{"compound": "KLuS2 (potassium lutetium sulfide)", "space_group": "R-3m", "method": "HSE06", "calculated E_gap [eV]": 3.38, "measured": "optical gap 4.03 eV (at room temperature, by photoluminescence excitation, on Eu-doped single-crystalline platelets)"}